Computed values

crystal, symmetry, case, functional, remark, result, experiment
ScIn2Ga2N5, Imm2, -, DFT-LDA, -, theoretical E_g (direct) 1.021 eV, -
PbHg2S3, Cc, -, AM05, doubtful: the cell's symmetry or starting geometry may have kept it from a lower structure, theoretical E_g (direct) 1.335 eV, -
SnSi7, P-4m2, -0.5% equibiaxial strain in (001), HSE06 hybrid DFT, -, theoretical E_g (direct) 0.939 eV, -
Al2SeS, Cm, -, rev-vdW-DF2, -, theoretical E_g (direct) 2.310 eV, -
YTaN2O, Pmc21, -, HSE06 hybrid DFT, -, theoretical E_g (direct) 3.046 eV, "YTaN2O (alloy, Pnma): band gap = 2.1 eV (diffuse reflectance)"
Mg6GeO8, Fm-3m, at 3 gigapascals, HSE06 hybrid DFT, -, theoretical E_g (direct) 6.349 eV, -
AgInGeSe4, I-4, +1% [001] uniaxial strain, DD-r²SCANH, -, theoretical E_g (direct) 2.123 eV, -
MgHgTe2, P-4m2, +1% biaxial strain in the (001) plane, B3LYP+SOC, -, theoretical E_g (direct) 1.204 eV; ΔE vs. the undeformed cell 0.924 meV/atom; mean in-plane normal stress in the tension-positive convention 0.406 GPa, -
MgC2, P42/mnm, +1% biaxial strain in the (001) plane, M06-2X, -, theoretical E_g (direct) 6.770 eV, -
NaSbSSe, R3m, on the lattice of NaIrSSe, DD-r²SCANH, -, theoretical E_g (direct) 1.339 eV, -
Re4S4Te3Se, R3m, "+1% biaxial strain in the (0001) plane, other dimensions held", HSE06 hybrid DFT, -, theoretical E_g (direct) 1.041 eV; ΔE vs. the undeformed cell 2.481 meV/atom; mean in-plane normal stress in the tension-positive convention 2.086 GPa, -
Al3BN2P2, P-4m2, -, HSE06 hybrid DFT, -, theoretical E_g (direct) 1.232 eV, -